| compound | space group | system | theory | result | experiment |
|---|---|---|---|---|---|
| As2Se3 (arsenic selenide) | P-3m1, No. 164 | - | PBEsol+D3(BJ) | computed direct band gap 0.612 eV | As2Se3 (phase not stated): smallest direct gap 2.2 eV (single crystal, optical absorption and photoconduction) |
| ordered In0.5Al0.5Cl3 | C2, No. 5 | - | HSE06+D3 | computed direct band gap 5.407 eV | - |
| Ag2CdSiS4(100) | I-42m, No. 121 | 8.3 Å film | PBEsol | computed direct band gap 0.700 eV | bulk Ag2CdSiS4 (Pmn21): band gap 2.56 eV (powder, diffuse reflectance) |
| AgBO2 (silver metaborate) | I-42d, No. 122 | (110) facet, 4.9 Å film | GW (G0W0 from r²SCAN) | computed direct band gap 4.325 eV | - |
| HgHI | P1, No. 1 | two-dimensional crystal, 1 layer | PBEsol+D3 | computed direct band gap 1.812 eV | - |
| In2SiS2Se | P-1, No. 2 | two-dimensional crystal, 1 layer | HISS | computed direct band gap 2.945 eV | - |
| ordered MgSe0.5Te0.5(11-20) | R-3m, No. 166 | 10.0 Å film | SCAN | computed direct band gap 0.903 eV | - |
| Pb2HgO2Cl2 | C2/m | (110) surface, 11.0 Å film | LDA | computed direct band gap 2.489 eV | - |
| Zn2ZrF8(100) | C2/m, No. 12 | 9.4 Å film | HSE06 | computed direct band gap 7.260 eV | - |
| Rb2MgHF3(100) | Immm, No. 71 | 4.0 Å film | HISS+SOC | computed direct band gap 5.224 eV | - |
| BeCd3Te4 | I-42m | (100) surface, 6.3 Å film | HSEsol | computed direct band gap 1.172 eV | - |
| CdSn4Te5(110) | I4, No. 79 | 7.0 Å film | HSE12s | computed direct band gap 1.212 eV | - |
| GaB4As5(100) | Imm2, No. 44 | 6.9 Å film | WC | computed direct band gap 0.728 eV | - |
| Ba2InO3Cl(100) | P4/nmm, No. 129 | 8.4 Å film | HISS | computed direct band gap 3.848 eV | - |
| CuGa2AsSe2(110) | Cmc21, No. 36 | 11.9 Å film | HSE06 | computed direct band gap 1.403 eV | - |
| BiSeI | P21/m | - | HSE06+D3 | computed direct band gap 2.200 eV; hole effective mass (harmonic mean over directions) 1.425 mₑ | BiSeI (Pnma): smallest direct gap 1.39 eV (film, room-temperature photoluminescence peak) |